## YScTl2Se4 (P2/m)
WC results
remark: doubtful: it includes the strain energy of another functional's geometry
formation energy per atom: -1.30 eV/atom

## RuNi2Pt2Pd (P4/mmm)
HSEsol results
DOS near E_F (about ±0.2 eV): 0.501 states/eV per atom
spin polarisation of the electronic states near the Fermi level: -13.65 %
largest local magnetic moment (spin contribution): 1.214 μB

## LiCuAl2Se2S2 (C2)
M11 results
calculated E_g^dir: 7.987 eV

## Zr5Cu2Al (I4/mmm)
DFT (r2SCAN) results
formation energy per atom: -0.21 eV/atom

## V2MoSn (Ama2), -1.5% (010) biaxial strain
DFT (PBEsol) results
strain energy: 7.069 meV/atom
half-trace of the in-plane stress tensor (compression negative): -4.907 GPa

## ScGaBr6 (Fm-3m)
DFT (r2SCAN) results
remark: doubtful
m_e*: 0.25 m_0

## Co2Ni3Cu2Al7 (Amm2), -3% (010) biaxial strain
DFT (PBEsol) results
average volume per atom: 11.4 Å3/atom

## alpha-CTa2 (P-3m1), at 5 GPa
rev-vdW-DF2 results
DOS near E_F (about ±0.2 eV): 0.234 states/eV per atom
mean magnitude of the group velocity on the Fermi surface: 4.639 10⁵ m/s

## Co6ZnGe (P4/mmm), ISPIN = 1
DFT (PBEsol) results
DOS near E_F (about ±0.2 eV): 2.242 states/eV per atom
energy relative to the ferromagnetically initialized state: 166.2 meV per Co atom

## NdPd2Ge2 (I4/mmm)
DFT (r2SCAN) results
formation energy per atom: -0.86 eV/atom

## CuAl2-type In2Cu (I4/mcm)
DFT (PBEsol) results
formation energy per atom: -0.02 eV/atom

## yuanjiangite (AuSn), uniaxial strain ∥ [0001]: +0.75%
hybrid DFT (HSE06) results
DOS near E_F (about ±0.2 eV): 0.296 states/eV per atom
mean magnitude of the group velocity on the Fermi surface: 13.03 10⁵ m/s

## Sc6GeC (P2/m)
DFT (r2SCAN) results
average volume per atom: 22.4 Å3/atom

## RbZnInCl6 (P312)
GW (G0W0@r2SCAN) results
calculated E_g: 6.52 eV

## rock salt tantalum(IV) carbide (Fm-3m), -3.6% (111) biaxial strain
DFT (r2SCAN) results
lattice constant a: 4.395 Å
ρ: 15.14 g/cc
average nearest-neighbor distance ⟨d_NN⟩: 2.197 Å
shortest Ta–X distance (X in the first shell): 2.197 Å
longest Ta–X distance (X = first-shell neighbor): 2.197 Å
strain along the (111) plane normal: 2.572 %
experiment: unstrained TaC (Fm-3m): a = 4.456 Å; unstrained TaC (cubic, Fm-3m): density 14.65 g/cm³ (single crystal, 298 K)

## Ba5Hg (C2/m)
hybrid DFT (HSE06) results
calculated E_g: 0.00 eV

## C6H4BrNO3 (P2_1/c), at 2 GPa
rVV10 results
average volume per atom: 10.6 Å3/atom
experiment: C6H4BrNO3 (P21/c) at ambient pressure: volume 12.58 Å³/atom (293 K, diffraction)

## 2H-MoTe2 (P63/mmc), +2.25% shear strain between [1-100] and [0001]
vdW-DF2 results
calculated E_g^dir: 0.748 eV
experiment: MoTe2 (P63/mmc): smallest direct gap 1.06 eV (roughly, as the A exciton's energy, at an unstated temperature, by spectroscopic ellipsometry, on exfoliated multilayer flakes)

## V3Re4Si (Pmmm)
MACE-MPA-0 (machine-learned potential) results
frequency of the lowest Γ-point optical mode (negative values denote imaginary frequencies): 87.96 cm-1

## Mo2CAs (Pmm2)
OFR2 results
formation energy per atom: -0.04 eV/atom

## Sc4RhAg3 (P4/mmm)
hybrid DFT (HSE06) results
remark: doubtful: this method may have relaxed the cell to another structure than the given one
DOS near E_F (about ±0.2 eV): 0.540 states/eV per atom

## TiNiCo2 (P4/mmm)
DFT (PBEsol) results
lattice constant a: 3.549 Å
unit cell dimension c: 3.539 Å
ρ: 8.364 g/cc
average nearest-neighbor distance ⟨d_NN⟩: 2.506 Å
shortest Co–X distance (X in the first shell): 2.506 Å
longest Co–X distance (X = first-shell neighbor): 2.509 Å

## Ru4Cu (I4/m), sheared by +1.8% between the [100] and [001] axes
DFT (LDA) results
calculated E_g: 0.00 eV

## AuCN (aurous cyanide) (R3m)
TASK results
m_e*: 0.45 m_0

## USb2 (uranium diantimonide) (P4/nmm)
DFT (PBEsol) results
C33: 138.2 GPa
C44: 33.31 GPa
largest local magnetic moment (spin contribution): 1.763 μB
ν_VRH: 0.310
experiment: ordered moment 1.9 μB (ZrSiS type, for U)

## Mn2NiSn (P4/mmm)
DFT (PBEsol) results
formation energy per atom: 0.03 eV/atom

## V2CrCo9 (P4/mmm)
MACE-MPA-0 (machine-learned potential) results
arithmetic mean of the Voigt and Reuss shear moduli: 121.0 GPa
Young's modulus (Voigt–Reuss–Hill average): 306.2 GPa
C11: 327.8 GPa
C12: 161.4 GPa
C13: 162.3 GPa
C33: 326.7 GPa

## Pd2MnGa (Fm-3m), at 20 GPa
optB86b-vdW results
average volume per atom: 13.1 Å3/atom

## PtPdIn4 (P4/mmm)
PET-OMat-S (machine-learned potential) results
remark: without LO-TO splitting
ω_max(Γ): 155 cm-1

## Zr5FeZn4 (P4/mmm)
DFT (PBEsol) results
DOS near E_F (about ±0.2 eV): 0.499 states/eV per atom
spin polarisation of the electronic states near the Fermi level: 10.67 %
largest local magnetic moment (spin contribution): 0.972 μB
magnetocrystalline anisotropy energy (MAE, easy axis positive): 0.002 meV/atom
magnetocrystalline anisotropy energy density (positive for an easy axis): 0.022 MJ/m³
element-resolved orbital moment for the most magnetic element: 0.027 μB

## ordered In0.625Ga0.375Bi (C2/m)
DFT (PBEsol) results
remark: doubtful
DOS near E_F (about ±0.4 eV): 0.542 states/eV per atom

## Rb2InH5 (P4/mmm), using the K2InH5 cell parameters
DFT (r2SCAN) results
bulk elastic modulus: 26 GPa